With r²SCAN, we obtain for BiInTeO6 (space group P312) a formation energy per atom of -1.4 eV per atom. Calculations on K2BaSnTe4 (space group I-42m) with r²SCAN+rVV10 yield a formation energy per atom of -1.2 eV per atom. With r²SCAN+rVV10, we obtain for CaCu₄As₂ (space group R3̄m, No. 166) a formation energy per atom of -0.4 eV per atom. Calculations on MgGa2S4 (space group C2/c) with r²SCAN yield a formation energy per atom of -1.1 eV per atom. Calculations on B33 HfPt (space group Cmcm, No. 63) with r²SCAN yield a formation energy per atom of -1.2 eV per atom. In experiments on it, the formation enthalpy is -226 kJ/mol (experimental value quoted from Gachon et al.). With HSE06, we obtain for Cu₂GaAlSe₂S₂ (space group C2, No. 5) a formation energy per atom of -0.8 eV per atom. Calculations on HfZr₇ (space group Immm, No. 71) with r²SCAN yield a formation energy per atom of 0.0 eV per atom. Calculations on BaAgGa (space group P2₁3, No. 198) with r²SCAN yield a formation energy per atom of -0.4 eV per atom. Calculations on Sc5HfN4 (space group C2/m) with r²SCAN yield a formation energy per atom of -1.7 eV per atom. Calculations on SbI₃Br₂Cl₆ (space group P1̄, No. 2) with optB86b-vdW yield a formation energy per atom of -0.5 eV per atom. With r²SCAN+rVV10, we obtain for HgGa₂GeAs₄ (space group I4̄2m, No. 121) a formation energy per atom of -0.2 eV per atom. Calculations on YPt2In (space group P63/mmc) with r²SCAN yield a formation energy per atom of -1.1 eV per atom. With r²SCAN+D4, we obtain for Si₂Te (space group Cmcm, No. 63) a formation energy per atom of 0.0 eV per atom. Calculations on Ba₃Sr₃Sb₂N₂ (space group P6₃/mmc, No. 194) with r²SCAN yield a formation energy per atom of -1.1 eV per atom. With vdW-DF-cx, we obtain for Ba₂Zn (space group I4/mmm, No. 139) a formation energy per atom of -0.2 eV per atom. Calculations on Sr₂Ga₂S₅ (space group Pbca, No. 61) with r²SCAN yield a formation energy per atom of -1.6 eV per atom.